Simulation summary

When NbTe2 (C2/m) is measured, the volume is 26.20 Å³/atom (diffraction).
Q: What does r2SCAN+rVV10 give for NbTe2 (P63/mmc, hexagonal)?
A: The volume is 27 Å³/atom.

Q: What does r2SCAN give for EuO(OH) (P21/m)?
A: The volume is 12 Å³/atom.

Q: What does r2SCAN give for BaMg11 (I41/amd)?
A: The volume is 26 Å³/atom.

Q: What does r2SCAN give for Ni2ScB2 (C2/c, monoclinic)?
A: The volume is 11 Å³/atom.

Q: What does r2SCAN+rVV10 give for TcI3Br (P21/m)?
A: The volume is 33 Å³/atom.

Q: What does r2SCAN+rVV10 give for RhBa8N2 (C2/m, monoclinic)?
A: The volume is 49 Å³/atom.

Task: estimate the r2SCAN result for Al5InCa5 (P-6m2, hexagonal).
Answer: volume 25 Å³/atom

Task: estimate the r2SCAN result for Ba3SrIn2 (Pmc21).
Answer: volume 43 Å³/atom

Task: estimate the r2SCAN result for SnNi4Se8 (F-43m, cubic).
Answer: volume 21 Å³/atom

Task: estimate the r2SCAN result for HfTiNb2C4 (P2/m).
Answer: volume 11 Å³/atom

Q: What does r2SCAN give for GaAu3Sr2 (Pmm2, orthorhombic)?
A: The volume is 25 Å³/atom.

Q: What does r2SCAN give for Ce4N2Se3 (Pnma, orthorhombic)?
A: The volume is 24 Å³/atom.